crystal, symmetry, system, theory, remark, computed band gap [eV], expt.
zirconium cobalt nickel silicide (ZrCo2NiSi5), P3m1, -, r2SCAN, -, 0.00, -
potassium tetratitanate, C2/m, uniaxial strain ε = +1.2% along [010], HSE06, -, 4.88, unstrained K2Ti4O9 (C2/m): band gap 3.54 eV (optical absorption edge)
magnesium tin lead selenide (MgSn3PbSe5), Cm, -, optB88-vdW, -, 0.29, -
Ti-Nb-Mo-Cu compound TiNbMoCu, Pmmm, (001) plane strained biaxially by +1%, BLYP, -, 0.00, -
Ni3Tl2SeS, R3m, -, HSE06, -, 0.00, -
manganese tungsten carbide (MnWC2), P63/mmc, at the lattice parameters of MnWN2, r2SCAN, -, 0.00, -
Ru-Cu-Al compound RuCu3Al3, R3m, uniaxial strain ε = +2% along [11-20], HISS, -, 0.00, -
CH4N2O, P4/nmm, -, GLLB-SC, -, 8.66, -
Fe-Co-Ga compound FeCo2Ga3, P4/mmm, (001) plane strained biaxially by +2%, MVS, -, 0.00, -
palladium nickel boride (PdNi2B), Cmcm, (001) plane strained biaxially by -1%, WC, -, 0.00, -
strontium copper antimonide (SrCuSb), P4/nmm, -, LDA, -, 0.00, -
lanthanum rhodium oxide (LaRh2O6), P-31m, "biaxially strained by +2.4% in the (10-10) plane, cell otherwise fixed", PBEsol, -, 0.00, -
gold zinc fluoride (Au2Zn2F7), C2/m, -, HSE06, -, 0.00, -
C5H5I3GaN, P21/c, at the lattice parameters of C5H5Br3GaN, HSE06+D3(BJ), -, 3.70, -
barium titanium sulfide (BaTiS4), C2/c, -, HSE06, -, 2.34, -
Pd-Sn compound Pd3Sn, Fm-3m, -, HSEsol, -, 0.00, -
Cd2OSe, I-42d, under an applied pressure of 8 GPa, HSE06, -, 1.00, -
33R-silicon carbide, R3m, (10-10) plane strained biaxially by -1.2%, r2SCAN, -, 2.28, "unstrained SiC (33R, R3m): band gap 3.01 eV (4.2 K, indirect, exciton gap (exciton binding energy not added))"
C28H12F4N4O2S2, P-1, under an applied pressure of 2 GPa, SCAN0, -, 1.51, -
HgSc4P4Te, R3m, on the lattice of HgIn4P4Te, SCAN, -, 0.34, -
Cd4In2AsPN8, Pm, at the lattice parameters of Zn4In2AsPN8, r2SCAN, -, 1.18, -
V-Nb compound V2Nb7, C2/m, under an applied pressure of 2 GPa, r2SCAN, -, 0.00, -
ordered HfSi0.5Ge0.5O4, Pmma, -, r2SCAN, doubtful: two programs disagree under PBEsol, 2.41, -
C6H5IN2, P-1, -, DSH, -, 3.42, -